compound, space group, system, functional, result, experiment
VO, Cmcm, -, HSE06, volume 9.9 Å^3/atom, VO (Fm-3m): volume = 8.57 Å³/atom (diffraction)
WReO6, Fm-3m, no spin, r²SCAN+U, ρ 7.21 g/cc; DOS(EF) 0.161 per eV per atom, -